r2SCAN+rVV10 gives MoBiO4 [Pnc2] (remark: doubtful: the average over energy may be far from the value at the Fermi level itself, and can even change the other way) an electronic density of states near the Fermi level (within about 0.4 eV) of 0.157 states/eV per atom.
DFT-r2SCAN gives neutral Sc on the Rh site (Sc_Rh) in NiRhScY [F4̄3m] (32-atom cell) an electronic density of states near the Fermi level (within about 0.4 eV) of 0.657 states/eV per atom.
DFT-HSE06 gives a slab cut parallel to the (100) plane of PtTi₂ (about 8 Å thick) a calculated bandgap of 0.00 eV.
HISS predicts that Hf10MoGe5 [C2/m] (close pair) (remark: doubtful: it includes the strain energy of another functional's geometry) has a pair association energy (negative favors association) of -0.727 eV.
DFT-PBEsol predicts that a neutral missing Ga atom (v_Ga) (next to 2 As and 2 P) in Al₂Ga₂PAs₃ [Pmm2] (32-atom cell) (remark: doubtful: the moment doesn't fit the electron count, so bands are partly filled on this k-mesh) has a total spin magnetic moment of the cell of 1.841 Bohr magnetons and a maximum site-projected spin moment of 0.185 Bohr magnetons.
r2SCAN+SOC gives a (010)-oriented In₃Ir₂TiZr₂ surface [Amm2] (6.4 Å film) an electronic density of states near the Fermi level (within about 0.2 eV) of 0.808 states/eV per atom.
MGGAC predicts that a (110)-oriented Pd₂B surface [Pnnm] (6.9 Å film) has an electronic density of states near the Fermi level (within about 0.2 eV) of 0.320 states/eV per atom.
DFT-PBEsol gives a neutral Cd-on-Te antisite (next to 1 Cd and 3 Mg) in Mg2Cd3Se3Te2 [Cm] (30-atom cell) (remark: doubtful: the moment doesn't fit the electron count, so bands are partly filled on this k-mesh) a total spin magnetic moment of the cell of 1.556 Bohr magnetons and a maximum site-projected spin moment of 0.161 Bohr magnetons.
BEEF-vdW predicts that Ga₂AlNi₆Y₆ [Immm] (remark: doubtful: it includes the strain energy of another functional's geometry) has a formation energy from the elements of -0.57 eV per atom.
DFT (LDA) predicts that an Au-on-Mg substitution (Au_Mg) in SnMg₂GeN₄ [Pmn2₁] (1 in 8) has a total spin magnetic moment of the cell of 1 Bohr magnetons and a maximum site-projected spin moment of 0.289 Bohr magnetons.
r2SCAN+rVV10 predicts that a Ta-on-Ru substitution (Ta_Ru) in RuCoSr₃O₆ [R3̄c] (1 in 4) has a total spin magnetic moment of the cell of 17 Bohr magnetons and a maximum site-projected spin moment of 2.594 Bohr magnetons.
PET-MAD-S 1.6 (machine-learned potential) predicts that D023 Ag₃Mg has a V/N of 17.6 Å³/atom. When Ag3Mg (Pm-3m) is measured, the volume is 17.34 Å³/atom (diffraction).
MS0 predicts that TaHfS₂Se₂ [C2/m] has an electronic density of states near the Fermi level (within about 0.2 eV) of 0.364 states/eV per atom.
DFT-PBEsol gives a Cu-on-Mg substitution (Cu_Mg) in VMg₂O₄ [Fd3̄m] (1 in 8) a lattice parameter a of 8.325 Å, an average distance from the impurity site to the 6 nearest atoms of 2.133 Å and a ΔV/V (per-atom volumes) of -0.097 %.
DFT-PBEsol predicts that BaMg2AuSi [I4mm] has an electronic density of states near the Fermi level (within about 0.2 eV) of 0.400 states/eV per atom, a G_Hill of 30.75 GPa, a polycrystalline Young's modulus (Hill) of 77.80 GPa, a c11 of 99.51 GPa, a c12 of 22.64 GPa and a c13 of 41.51 GPa.
DFT-HSE06 gives a (112̄0)-oriented AgCo surface [P3m1] (8.1 Å film) (remark: doubtful: it includes the strain energy of another functional's geometry) a surface energy σ of 1.11 J m⁻².
DFT-PBEsol gives VTaAg₄P₂O₁₂ [Cm] (remark: doubtful: the cell and its end members may not have kept one structure) an enthalpy of mixing ΔH_mix from the C2/m end members Ag₂VPO₆ and Ag₂TaPO₆ of 6.723 meV/atom.
DFT-PBEsol gives a (010)-oriented Sc₇Y₃ surface [C2/m] (4.7 Å film) a work function φ of 2.86 eV.
DFT-r2SCAN gives WRh3 [Pmmn] a lattice parameter a of 4.320 Å, a length of lattice vector b of 5.474 Å, a unit-cell edge length c of 4.761 Å, a ρ of 14.53 g/cm^3, a mean nearest-neighbour (NN) spacing of 2.670 Å and a separation of the closest pair of atoms of 2.667 Å.
DFT (LDA) gives a Se-on-Br substitution (Se_Br) in VBr₂I [Cmcm] (1 in 16) an electronic density of states near the Fermi level (within about 0.4 eV) of 0.661 states/eV per atom, an electron spin polarization in an energy window around E_F of 84.27 %, a total spin magnetic moment of the cell of 14.97 Bohr magnetons and a maximum site-projected spin moment of 2.062 Bohr magnetons.
DFT-PBEsol predicts that a Sc-on-Nb substitution (Sc_Nb) (site 2 of 2) in diniobium carbide [Pnma] (1 in 16) has an electronic density of states near the Fermi level (within about 0.4 eV) of 0.576 states/eV per atom.
DFT-HSE06 gives Ag₂BeSiTe₂Se₂ [C2] an average distance d_avg from Te to the 4 nearest atoms of 2.619 Å and an average distance d_avg from Se to the 4 nearest atoms of 2.504 Å.
DFT-PBEsol predicts that the (101) surface of CaLaCo4Ge4 [P4/mmm] (3.7 Å film) has a surface energy σ of 1.61 J m⁻².
rev-vdW-DF2 predicts that a 2D sheet of ReMoTaS₆ [Cm] (2 layers) (remark: doubtful) has an electron affinity χ of 4.69 eV.